DFT results

tetragonal cadmium silicon phosphide (space group I-42d), temperature: 600, carriers: holes, doping: 19 by AMSET, without screening, in r2SCAN with spin-orbit coupling → mobility of holes at 600 K by AMSET 43 cm²/(V s), Seebeck coefficient with 10¹⁹ holes per cm³ at 600 K by AMSET 412 μV/K, peak power factor with holes at 600 K by AMSET 33.3 μW/(cm K²)
CuAu-ordered InGaSb2(100) (space group P-4m2) by r2SCAN → surface energy 0.48 J/m2
orthorhombic ditantalum silicide (space group Pnma) by r2SCAN → density 13.30 g/cm³, cohesive energy 7.44 eV/atom, states at Fermi level 0.31 per eV per atom; vs measured: Ta2Si (C16, I4/mcm): density 13.5 g/cm³ (calculated from lattice constants)
La2Pt3Ge (space group R-3m) by r2SCAN → formation energy -1.05 eV/atom
La3ZnO (space group Pm-3m), (221) surface by r2SCAN+rVV10 → surface energy 1.11 J/m2
hexagonal Ta5N6(10-12) (space group P6_3/mcm) by PBEsol → surface energy 2.21 J/m2
tetragonal Hf2PdSb3(111) (space group P-4m2) by PBEsol → work function 4.44 eV
tetragonal Tl2CdSnS4 (space group I-42m) by r2SCAN → electronic permittivity 7.10
tetragonal BaSe2S (space group P-42_1m) by derived from AMSET without the carriers' screening of phonons (r2SCAN's bands fitted to HSE06's, with spin-orbit coupling), and from the phonons' Boltzmann equation (r2SCAN+rVV10) → peak figure of merit with electrons at 600 K for the lattice scaled from 300 K 0.296
HfSiO4 (space group Cmmm) by HSE06 → calculated least direct gap 3.52 eV
tetragonal ZrOTe (space group P4/nmm), temperature: 300 by Boltzmann equation in PET-MAD, on a structure that the potential relaxed and DFT didn't → share of the lattice thermal conductivity that is tunnelling between modes at 300 K by the Boltzmann equation in a learned potential 1.09 %, share of the heat-carrying phonons' scattering that is by four-phonon collisions at 300 K by the Boltzmann equation in a learned potential 6.6 %, free path beyond which half of the heat is carried at 300 K by the Boltzmann equation in a learned potential 82.8 nm, lattice thermal conductivity along a at 300 K by the Boltzmann equation in a learned potential 12.59 W/(m K), lattice thermal conductivity along b at 300 K by the Boltzmann equation in a learned potential 12.59 W/(m K), lattice thermal conductivity along c at 300 K by the Boltzmann equation in a learned potential 0.97 W/(m K)
hexagonal TiTa3B8 (space group P6/mmm) by r2SCAN, Reuss's bound at 300 K → Reuss bulk modulus at 300 K by r2SCAN 287.2 GPa
Li2Ga7 (space group Cm) by r2SCAN → density 4.90 g/cm³, energy above competing phases -28 meV/atom, cohesive energy 2.79 eV/atom
triclinic La2B4O9 (space group P-1) by r2SCAN → Debye mean of the sound speeds 4.28 km/s, highest sound speed in any direction 7.94 km/s, lowest sound speed in any direction 3.19 km/s, acoustic impedance of a polycrystal 34.8 MRayl, least lattice thermal conductivity at 300 K by Cahill's model 1.37 W/(m K)
cubic Hf3ZrBN3 (space group Pm-3m) by r2SCAN → net magnetic moment 0.00 μB/atom
Sr3Ge2O7 (space group I4/mmm) by Boltzmann equation in r2SCAN → share of the lattice thermal conductivity that is tunnelling between modes at 300 K by the Boltzmann equation in r2SCAN 6.96 %, ratio of the best direction's lattice thermal conductivity to the worst's at 300 K by the Boltzmann equation in r2SCAN 1.76, lattice thermal conductivity in its worst direction at 300 K by the Boltzmann equation in r2SCAN 5.18 W/(m K), mean width of the phonons, as a share of their frequency, at 300 K by the Boltzmann equation in r2SCAN 2.50 %, mean lattice thermal conductivity in r2SCAN at 300 K 7.8 W/(m K)
cubic rhodium ditelluride (space group Pa-3) by r2SCAN+rVV10 → volume 22.6 Å³/atom; vs measured: volume 22.27 Å³/atom (diffraction)
A15 Mo3Ga(211) by r2SCAN → surface energy 2.89 J/m2
orthorhombic NbW3Mo2 (space group Imma) by Eliashberg theory (on r2SCAN's linear response, with PBEsol's spin-orbit correction) → Sommerfeld coefficient γ in r2SCAN, with any correction for spin-orbit coupling 7.24 mJ/(mol K²), superconducting temperature by anisotropic Eliashberg theory in r2SCAN, with any correction for spin-orbit coupling 0.0 K, electron-phonon coupling λ 0.24, superconducting temperature by isotropic Eliashberg theory 0.0 K, product of λ and the phonons' mean square energy in r2SCAN, with any correction for spin-orbit coupling 129 meV², logarithmic mean energy of the phonons that couple in r2SCAN, with any correction for spin-orbit coupling 21.1 meV
tetragonal RbTl2Sn2(102) (space group I4/mmm) by r2SCAN+rVV10 → work function 3.47 eV
Hg2WO4 (space group C2/c), (010) surface by r2SCAN → surface energy 0.23 J/m2
orthorhombic V3C (space group Cmcm) by r2SCAN → formation energy -0.40 eV/atom
Y3VO6 (space group R-3), (0001) surface by r2SCAN → surface energy 1.32 J/m2
defect chalcopyrite CdAl2Se4 (space group I-4) by HSE06 with spin-orbit coupling where it matters, at 300 K → density-of-states mass of the electrons in HSE06 0.22 mₑ